DFT results

SevenNet-0 (machine-learned potential) run on ordered GeHf0.5Zr0.5O3 (space group R3m, #160) finished: C44 = 30.86 GPa, polycrystalline Poisson's ratio ν (Hill average) = 0.327, aggregate compressional wave velocity VP = 4.998 km s⁻¹, polycrystalline transverse sound velocity = 2.536 km s⁻¹, Debye temperature from elastic wave velocities = 346.4 K
SevenNet-l3i5 (machine-learned potential) run on Ba3Si2 (space group P4_32_12, #96) finished: C44 = 16.51 GPa, polycrystalline Poisson's ratio ν (Hill average) = 0.350, aggregate compressional wave velocity VP = 2.857 km s⁻¹, polycrystalline transverse sound velocity = 1.371 km s⁻¹, Debye temperature from elastic wave velocities = 141.3 K
MACE-MPA-0 (machine-learned potential) run on HfN (space group P6_3/mmc, #194) finished: C44 = 124.8 GPa, polycrystalline Poisson's ratio ν (Hill average) = 0.270, aggregate compressional wave velocity VP = 5.840 km s⁻¹, polycrystalline transverse sound velocity = 3.279 km s⁻¹, Debye temperature from elastic wave velocities = 478.9 K; vs lab value: HfN (Fm-3m): Poisson's ratio = 0.28 (sound velocity); HfN (NaCl type, Fm-3m): Debye temperature = 291 K (298 K, diffraction, X-ray Debye-Waller factors)
MACE-MPA-0 (machine-learned potential) run on Au3Ni3Mn2 (space group P-4m2, #115) finished: C44 = 70.92 GPa
MACE-MPA-0 (machine-learned potential) run on AlGa2ScO6 (space group R3, #146) finished: C44 = 75.03 GPa, polycrystalline Poisson's ratio ν (Hill average) = 0.301, aggregate compressional wave velocity VP = 7.683 km s⁻¹, polycrystalline transverse sound velocity = 4.096 km s⁻¹, Debye temperature from elastic wave velocities = 629.9 K
DFT-r2SCAN run on B2 ZnY finished: C44 = 50.17 GPa, polycrystalline Poisson's ratio ν (Hill average) = 0.253, aggregate compressional wave velocity VP = 4.556 km s⁻¹, polycrystalline transverse sound velocity = 2.619 km s⁻¹, Debye temperature from elastic wave velocities = 306.2 K; vs lab value: C44 = 47.3 GPa (single crystal, single-crystal measurement), Debye temperature = 307 K (from the elastic constants, on a single crystal)
MACE-MPA-0 (machine-learned potential) run on PbSi5C6 (space group P3m1, #156) finished: C44 = 96.48 GPa
PET-OMAD-S (machine-learned potential) run on V2TaZrN4 (space group R-3m, #166) finished: C44 = 182.2 GPa, polycrystalline Poisson's ratio ν (Hill average) = 0.333, aggregate compressional wave velocity VP = 6.787 km s⁻¹, polycrystalline transverse sound velocity = 3.394 km s⁻¹, Debye temperature from elastic wave velocities = 530.0 K
DFT-PBEsol run on In2GaP2Sb (space group P3m1) finished: C44 = 27.30 GPa, polycrystalline Poisson's ratio ν (Hill average) = 0.279, Vickers hardness predicted by an empirical model = 4.779 GPa, aggregate compressional wave velocity VP = 4.512 km s⁻¹, polycrystalline transverse sound velocity = 2.499 km s⁻¹, Debye temperature from elastic wave velocities = 278.4 K
MACE-MPA-0 (machine-learned potential) run on wurtzite InP (space group P63mc) finished: C44 = 26.49 GPa
DFT-PBEsol run on PbSn2Si5 (space group P-42m, #111) (remark: doubtful: differences from other cells or methods may come from unequal k-meshes, smearings or other settings) finished: C44 = 48.27 GPa
PET-OMat-S (machine-learned potential) run on Zr6GaSn (space group P-6m2) finished: C44 = 48.68 GPa